Calculated properties

r2SCAN gives MgScCo2Ni2 (space group Imm2) a magnetization M of 0.58 μB/atom.
optB88-vdW gives tetragonal intermetallic Fe₃Co₄Ga (space group P4/mmm, tetragonal) a magnetization M of 1.76 μB/atom.
r2SCAN gives cubic intermetallic La₂NiZn (space group Fm3̄m, cubic) (on the lattice of Y2NiZn) a magnetization M of 0.00 μB/atom.
HSE06 gives alpha′-CoFe (-2.4% biaxial strain in the (110) plane) a magnetization M of 2.48 μB/atom. In experiments on unstrained CoFe (CuZn type, Pm-3m), the saturation moment per atom is 2.35 μB (0 K, ordered state).
LDA predicts that cubic intermetallic Ni₃Zn (space group Pm3̄m, cubic) (on the lattice of Ni3Al) has a magnetization M of 0.29 μB/atom.
PBEsol+SOC gives MnCu8 (space group I4/mmm) (remark: not the ground state) a magnetization M of 0.45 μB/atom.
AM05+U+SOC predicts that NiC2N2S2 (space group C2/m) has a magnetization M of 0.28 μB/atom.
MS-B86bl gives cubic barium iridium zinc oxide Ba₂IrZnO₆ (space group Fm3̄m, cubic) (at 3 GPa) (remark: not the ground state) a magnetization M of 0.30 μB/atom.
r²SCAN+D3(BJ)-ATM predicts that tetragonal cesium molybdenum fluoride Cs₂MoF₅ (space group P4/mmm, tetragonal) (+1.5% biaxial strain in the (001) plane, other dimensions held) (remark: not the ground state) has a magnetization M of 0.38 μB/atom.
HSE06 gives L12 MnNi₃ (-1% uniaxial strain along [110]) a magnetization M of 1.46 μB/atom. Experimentally, unstrained MnNi3 (Cu3Au type, Pm-3m) has a saturation moment per atom of 1.1 μB (0 K, ordered state).
PBEsol+SOC gives orthorhombic Y₂MnRe₃Al₄C₂ (space group Fmmm, orthorhombic) a magnetization M of 0.11 μB/atom.
PBEsol predicts that infinite-layer LaNiO₂ (-2% biaxial strain in the (100) plane) has a magnetization M of 0.00 μB/atom.
HSE06 predicts that tetragonal calcium vanadium manganese phosphide CaVMnP₂ (space group I4̄m2, tetragonal) (remark: doubtful) has a magnetization M of 0.40 μB/atom.
r²SCAN+rVV10 predicts that monoclinic indium chromium nickel oxide In₃CrNi₂O₆ (space group C2/m, monoclinic) has a magnetization M of 0.42 μB/atom.
PBEsol+SOC predicts that orthorhombic CuGeO3 (space group Pmma) (remark: not the ground state) has a magnetization M of 0.19 μB/atom.
HISS predicts that tetragonal intermetallic FePd₂Cu (space group P4/mmm, tetragonal) (+0.75% uniaxial strain along [001]) (remark: doubtful: it relaxed to a cell whose proportions differ from the given one's by over 8%) has a magnetization M of 0.95 μB/atom.
PBEsol+SOC gives cubic intermetallic Fe₇Ni (space group Im3̄m, cubic) a magnetization M of 2.28 μB/atom.
PBEsol gives tetragonal intermetallic MnFe₂Co₃ (space group P4/mmm, tetragonal) a magnetization M of 2.26 μB/atom.
HISS predicts that cubic intermetallic TaRuFeZn (space group F4̄3m, cubic) has a magnetization M of 0.28 μB/atom.
PBEsol predicts that NiIn2 (space group Fm-3m) (on the lattice of PdIn2) has a magnetization M of 0.00 μB/atom.
M08-SO gives CoSn2I6 (space group C2/m) (on the lattice of CoPb2I6) a magnetization M of 0.33 μB/atom.
HSE12s predicts that D019 Fe₃Sn (space group P6₃/mmc, hexagonal) (+2.4% biaxial strain in the (0001) plane) (remark: doubtful: the cells may be in different spin or electronic states, so their differences needn't come from the stated change) has a magnetization M of 2.38 μB/atom. Experiment gives Fe3Sn (P63/mmc) a net moment of 1.7 μB/atom (at 2 K, by SQUID magnetometry, on a single crystal).
r2SCAN predicts that hexagonal intermetallic MnIn (space group P6/mmm, hexagonal) (-1% uniaxial strain along [11-20]) has a magnetization M of 1.83 μB/atom.
PBEsol predicts that TaIrCoAl (space group R3m) (-3% biaxial strain in the (110) plane, other dimensions held) has a magnetization M of 0.00 μB/atom.
PBEsol predicts that orthorhombic Ti₄CN₃ (space group Amm2, orthorhombic) has a magnetization M of 0.08 μB/atom.
PBEsol predicts that tetragonal barium strontium ruthenium oxide Ba₂SrRuO₆ (space group I4/m, tetragonal) (-1.5% biaxial strain in the (001) plane) (remark: not the ground state) has a magnetization M of 0.20 μB/atom.
HSE06 gives L10 MnPd (space group P4/mmm) (-2.25% uniaxial strain along [110], other dimensions held) a magnetization M of 0.00 μB/atom.
HSE06 gives orthorhombic hafnium chromium nitride Hf₂CrN (space group Immm, orthorhombic) (on the lattice of Hf2TiN) a magnetization M of 0.60 μB/atom.
HSEsol predicts that TbGeBi (space group Cmcm) has a magnetization M of 2.01 μB/atom.
LDA predicts that cubic intermetallic CrAu₃ (space group Pm3̄m, cubic) has a magnetization M of 1.11 μB/atom.
WC predicts that TiAs (space group P-6m2) (-2% biaxial strain in the (0001) plane) has a magnetization M of 0.36 μB/atom.
HSE06 gives orthorhombic intermetallic VCrPt₄ (space group Pmmm, orthorhombic) (+1.5% uniaxial strain along [010]) (remark: doubtful: the cells may be in different spin or electronic states, so their differences needn't come from the stated change) a magnetization M of 0.84 μB/atom.